DFT results

## tetragonal LaAg₂Ga₂ (space group I4/mmm, tetragonal)
DFT-LDA results
softest optical mode frequency at q = 0 (negative if unstable): 52.36 cm^-1

## A15 Nb₃Au
HISS results
calculated bandgap: 0.0 eV
experimental value: band gap 0 eV (a metal, no gap)

## K4SSe (space group P4/mmm)
DFT (PBEsol) results
softest optical mode frequency at q = 0 (negative if unstable): 75.62 cm^-1
average ε_∞: 3.267
c-axis phonon thermal conductivity κ_ph at T = 300 K: 2.073 W m⁻¹ K⁻¹
direction-averaged lattice contribution to the thermal conductivity at 300 K with every element isotopically pure: 2.255 W m⁻¹ K⁻¹
polarization-averaged long-wavelength refractive index: 1.807
double refraction (n_e − n_o): 0.000

## trigonal AlGeO₃ (space group P3̄1m, trigonal), under 2.5 GPa
optPBE-vdW results
mean atomic volume: 12 A^3/atom

## tetragonal Ba₂RuZnN (space group P4/mmm, tetragonal)
SevenNet-l3i5 (machine-learned potential) results
remark: doubtful: it relaxed to a cell whose proportions differ from the given one's by over 8%; without LO-TO splitting
highest-frequency Γ mode without LO–TO splitting: 335 cm^-1

## RbTl2NbSe4 (space group I-42m), at 2 GPa
DFT (PBEsol) results
mean atomic volume: 29 A^3/atom

## monoclinic Sr₂RuZnO₆ (space group C2/m, monoclinic)
MACE-MPA-0 (machine-learned potential) results
remark: without LO-TO splitting
highest-frequency Γ mode without LO–TO splitting: 688 cm^-1

## monoclinic Pb₄Se₂TeS (space group Cm, monoclinic)
HSE06 hybrid DFT results
ΔE_f: -0.5 eV atom⁻¹